DFT results

PBEsol predicts that BCTi2 in No. 164 (remark: without LO-TO splitting) has a top zone-centre optical mode of 697 cm^-1. MACE-MPA-0 (machine-learned potential) predicts that Rh2ZnGe in P4/mmm (remark: without LO-TO splitting) has a top zone-centre optical mode of 217 cm^-1. HSE06 gives GaNiTa in No. 216 (remark: without LO-TO splitting) a top zone-centre optical mode of 275 cm^-1. HSE06 gives RuSi2Ti2 in No. 71 ((001) in-plane biaxial strain of +1.6%, no out-of-plane cell relaxation) (remark: without LO-TO splitting) a top zone-centre optical mode of 471 cm^-1. SevenNet-l3i5 (machine-learned potential) predicts that Al4CoGe2La in No. 166 (remark: without LO-TO splitting) has a top zone-centre optical mode of 305 cm^-1. MACE-MPA-0 (machine-learned potential) gives Al4Cu4Mo3V in No. 107 (pressure: 16 GPa) (remark: without LO-TO splitting) a top zone-centre optical mode of 363 cm^-1. PBEsol gives AlAs3GaIn2P in No. 8 (ε_biax = +1% in the (001) plane) (remark: without LO-TO splitting) a top zone-centre optical mode of 342 cm^-1. PET-MAD-S 1.6 (machine-learned potential) predicts that TlHgRhI6 in P312 (remark: without LO-TO splitting) has a top zone-centre optical mode of 191 cm^-1. SevenNet-l3i5 (machine-learned potential) predicts that KZn2Cd2As3 in R-3m (remark: without LO-TO splitting) has a top zone-centre optical mode of 208 cm^-1. r2SCAN gives Bi2O2Te in I4/mmm (+2% uniaxial strain along [001]) (remark: without LO-TO splitting) a top zone-centre optical mode of 395 cm^-1. PBEsol+D4 predicts that infinite-layer CaCuO2 (remark: without LO-TO splitting) has a top zone-centre optical mode of 612 cm^-1. In experiments on CaCuO2 (infinite-layer, P4/mmm), the highest zone-centre phonon is 573 cm⁻¹ (film, 300 K, infrared reflectivity). GAM predicts that Na2TlNbO4 in I-42m (-3% biaxial strain in the (001) plane, other dimensions held) (remark: without LO-TO splitting) has a top zone-centre optical mode of 784 cm^-1.